Simulation summary

## AcPuO$_5$ [Immm, #71]
r2SCAN shifted to the HSE06 gap results
refractive index along the a axis at 589 nm: 2.34
refractive index for 589 nm light polarised parallel to the b-axis: 2.24
refractive index at 589 nm for light polarized along c: 2.20

## Th$_2$N$_2$Se [P$\bar{3}$m1, #164]
r2SCAN shifted to the HSE06 gap results
ordinary refractive index at 589 nm: 2.78
refractive index at 589 nm for light polarized along c: 2.81

## FrUCl$_6$ [R$\bar{3}$m, #166]
r2SCAN+U shifted to the HSE06 gap results
ordinary refractive index at 589 nm: 1.80
refractive index at 589 nm for light polarized along c: 1.82

## Ba2Ni3Fe8Sb2O22 [C2/m]
r2SCAN+U shifted to the HSE06 gap results
refractive index at 589 nm nearly normal to the ab plane: 2.24
refractive index for 589 nm light polarised parallel to the b-axis: 2.28
589 nm refractive index along an indicatrix axis inclined at 3° to a: 2.31

## K3TeS2 [P-62m]
r2SCAN+rVV10 shifted to the HSE06 gap results
ordinary refractive index at 589 nm: 1.83
refractive index at 589 nm for light polarized along c: 2.99

## B$_2$Cl$_4$ [Pbca, #61]
r2SCAN+rVV10 shifted to the HSE06 gap results
refractive index along the a axis at 589 nm: 1.72
refractive index for 589 nm light polarised parallel to the b-axis: 1.75
refractive index at 589 nm for light polarized along c: 1.88

## InHfTaO6 [P-31c]
r2SCAN shifted to the HSE06 gap results
ordinary refractive index at 589 nm: 2.15
refractive index at 589 nm for light polarized along c: 2.02

## Na4Y3MoO8 [R-3m]
r2SCAN+U shifted to the HSE06 gap results
ordinary refractive index at 589 nm: 2.02
refractive index at 589 nm for light polarized along c: 1.90

## LiCu$_2$BP$_2$O$_8$(OH)$_2$ [C2/c, #15]
r2SCAN shifted to the HSE06 gap results
589 nm refractive index along an indicatrix axis inclined at 3° to a: 1.64
refractive index for 589 nm light polarised parallel to the b-axis: 1.70
refractive index at 589 nm nearly normal to the ab plane: 1.72

## Rb$_3$CuPd$_2$F$_9$ [C2/m, #12]
r2SCAN shifted to the HSE06 gap results
589 nm refractive index along an indicatrix axis inclined at 32° to a: 1.89
refractive index for 589 nm light polarised parallel to the b-axis: 1.96
refractive index n for 589 nm light polarised at 35° to the c axis: 1.97

## Tl2InAt3 [Immm]
r2SCAN shifted to the HSE06 gap + spin-orbit coupling results
refractive index along the a axis at 589 nm: 3.73
refractive index for 589 nm light polarised parallel to the b-axis: 3.92
refractive index at 589 nm for light polarized along c: 3.70

## K$_2$CuF$_5$ [P4/mmm, #123]
r2SCAN shifted to the HSE06 gap results
ordinary refractive index at 589 nm: 1.53
refractive index at 589 nm for light polarized along c: 1.67

## KCu3O2(AsO4)2 [C2/m]
r2SCAN shifted to the HSE06 gap results
refractive index at 589 nm nearly normal to the ab plane: 2.11
refractive index for 589 nm light polarised parallel to the b-axis: 2.58
589 nm refractive index along an indicatrix axis inclined at 9° to a: 2.84

## Li$_8$Sb$_2$S [Immm, #71]
r2SCAN shifted to the HSE06 gap results
refractive index along the a axis at 589 nm: 2.87
refractive index for 589 nm light polarised parallel to the b-axis: 3.27
refractive index at 589 nm for light polarized along c: 3.00

## CsDyMgTe$_3$ [Cmcm, #63]
r2SCAN+rVV10 shifted to the HSE06 gap results
refractive index along the a axis at 589 nm: 2.76
refractive index for 589 nm light polarised parallel to the b-axis: 2.51
refractive index at 589 nm for light polarized along c: 2.68

## K$_4$BeAs$_2$ [R$\bar{3}$m, #166]
r2SCAN+rVV10 shifted to the HSE06 gap results
ordinary refractive index at 589 nm: 2.31
refractive index at 589 nm for light polarized along c: 2.85

## Ca$_4$SiN$_4$ [P2$_1$/c, #14]
r2SCAN shifted to the HSE06 gap results
589 nm refractive index along an indicatrix axis inclined at 12° to a: 2.32
refractive index for 589 nm light polarised parallel to the b-axis: 2.37
refractive index n for 589 nm light polarised at 14° to the c axis: 2.42

## K$_2$Se$_5$ [C2/m, #12]
r2SCAN+rVV10 shifted to the HSE06 gap results
index of refraction for 589 nm light polarized perpendicular to the bc-plane: 2.89
refractive index for 589 nm light polarised parallel to the b-axis: 4.33
refractive index at 589 nm for light polarized along c: 4.40

## C$_7$H$_7$MnN$_7$O [Cc, #9]
r2SCAN+rVV10 shifted to the HSE06 gap results
refractive index for 589 nm light polarised parallel to the b-axis: 1.88
refractive index n for 589 nm light polarised at 12° to the c axis: 1.89
589 nm refractive index along an indicatrix axis inclined at 14° to a: 2.05

## AgAlBr$_2$Cl$_2$ [P1, #1]
r2SCAN+rVV10 shifted to the HSE06 gap results
refractive index n for 589 nm light polarised at 16° to the c axis: 1.77
589 nm refractive index along an indicatrix axis inclined at 20° to a: 1.79
refractive index for 589 nm light polarised at an angle of 41° to the b-axis: 1.81

## Rb2MgSe2 [Ibam]
r2SCAN+rVV10 shifted to the HSE06 gap results
refractive index along the a axis at 589 nm: 2.00
refractive index for 589 nm light polarised parallel to the b-axis: 1.99
refractive index at 589 nm for light polarized along c: 2.02

## Fr$_2$AgCl$_5$ [I4mm, #107]
r2SCAN+rVV10 shifted to the HSE06 gap results
ordinary refractive index at 589 nm: 1.02
refractive index at 589 nm for light polarized along c: 1.14

## C$_{10}$H$_9$F$_2$N$_3$O [P$\bar{1}$, #2]
r2SCAN+rVV10 shifted to the HSE06 gap results
589 nm refractive index along an indicatrix axis inclined at 16° to a: 1.49
refractive index for 589 nm light polarised at an angle of 38° to the b-axis: 1.82
refractive index n for 589 nm light polarised at 34° to the c axis: 1.94

## C$_{20}$H$_{28}$Na$_2$O$_{26}$Zn [C2/m, #12]
r2SCAN+rVV10 shifted to the HSE06 gap results
589 nm refractive index along an indicatrix axis inclined at 22° to a: 1.48
refractive index n for 589 nm light polarised at 34° to the c axis: 1.84
refractive index for 589 nm light polarised parallel to the b-axis: 1.86

## AgGaTe$_2$ [P2$_1$/c, #14]
r2SCAN+rVV10 shifted to the HSE06 gap results
refractive index for 589 nm light polarised parallel to the b-axis: 3.38
refractive index n for 589 nm light polarised at 40° to the c axis: 3.74
589 nm refractive index along an indicatrix axis inclined at 16° to a: 4.02
lab value: AgGaTe2 (I-42d): refractive index = 3 (infrared refractive index)

## CsScBr$_4$ [C2/c, #15]
r2SCAN+rVV10 shifted to the HSE06 gap results
refractive index n for 589 nm light polarised at 49° to the c axis: 1.84
refractive index for 589 nm light polarised parallel to the b-axis: 1.87
589 nm refractive index along an indicatrix axis inclined at 20° to a: 1.89

## CsTl$_2$AcCl$_6$ [R3, #146]
r2SCAN shifted to the HSE06 gap + spin-orbit coupling results
ordinary refractive index at 589 nm: 1.84
refractive index at 589 nm for light polarized along c: 1.81

## Ac$_3$Al$_5$SnO$_{14}$ [P321, #150]
r2SCAN shifted to the HSE06 gap results
ordinary refractive index at 589 nm: 1.82
refractive index at 589 nm for light polarized along c: 1.81

## C$_9$H$_7$N$_3$O [C2/c, #15]
r2SCAN+rVV10 shifted to the HSE06 gap results
refractive index for 589 nm light polarised parallel to the b-axis: 1.54
refractive index at 589 nm normal to the ab plane: 1.95
refractive index along the a axis at 589 nm: 2.24

## Pa$_2$O$_3$Br$_4$ [C2/m, #12]
r2SCAN+rVV10 shifted to the HSE06 gap results
refractive index for 589 nm light polarised parallel to the b-axis: 2.28
589 nm refractive index along an indicatrix axis inclined at 20° to a: 2.30
refractive index n for 589 nm light polarised at 38° to the c axis: 2.46

## Y$_6$RuI$_{10}$ [P$\bar{1}$, #2]
r2SCAN+rVV10 shifted to the HSE06 gap results
589 nm refractive index along an indicatrix axis inclined at 4° to a: 2.24
refractive index for 589 nm light polarised at an angle of 34° to the b-axis: 2.69
refractive index n for 589 nm light polarised at 54° to the c axis: 2.75

## Cs$_2$MgSnS$_4$ [I$\bar{4}$, #82]
r2SCAN+rVV10 shifted to the HSE06 gap results
ordinary refractive index at 589 nm: 2.17
refractive index at 589 nm for light polarized along c: 2.06